{"compound": "zinc-blende ZnSe", "space_group": "F-43m, #216", "system": "+2% equibiaxial strain in (111)", "method": "PET-OMat-S (machine-learned potential)", "volume per atom [A^3/atom]": 24.3, "experimental value": "unstrained ZnSe (F-43m): volume = 22.55 Å³/atom (diffraction)"}
{"compound": "YInN2", "space_group": "P4/mmm, #123", "system": "+1% equibiaxial strain in (001)", "method": "PET-OMat-S (machine-learned potential)", "volume per atom [A^3/atom]": 14.2}